Simulation summary

TiMo (Cmmm, No. 65), (010) surface, 9.3 Å thin film; DFT-PBEsol; DOS near EF (about ±0.2 eV) 1.194 states/eV per atom
Chevrel-phase Mo6SnS8, sulfur-site bromine (Br_S) (3-fold site), 1 of 16 replaced; DFT-PBEsol (remark: doubtful: it includes the strain energy of another functional's geometry); ΔE_sub 0.38 eV
ordered InTe0.25S0.75, isolated sheet; DFT-HSE06 (remark: doubtful: it includes the strain energy of another functional's geometry); ΔE_mix vs. isostructural 2D InS and 2D InTe 7.391 meV per atom
rock-salt calcium monotelluride (Fm-3m, No. 225), (110) surface, 4.5 Å thin film; DFT-HSE06; calculated band gap Eg 2.99 eV [expt.: bulk CaTe (Fm-3m): optical gap = 4.1 eV]
wurtzite boron monophosphide, phosphorus-site selenium (Se_P), 1 of 18 replaced; DFT-PBE; lattice parameter a 3.218 Å; c 5.301 Å; mean distance between the dopant and its 4 nearest neighbours 2.092 Å; relative change in volume per atom 1.009 %
1T-SnSSe, isolated sheet, 3 layers thick; PBE+rVV10L (remark: doubtful); CBM depth below vacuum 5.73 eV
SnSi3CGe3 (R3m, No. 160), neutral germanium monovacancy (V_Ge) (site 3 of 3), 32-atom supercell, elemental reference states; DFT-PBE; formation energy 2.71 eV
CoNiAs2 (Pmma, No. 51); PET-OMat-S (machine-learned potential); compression modulus 142 GPa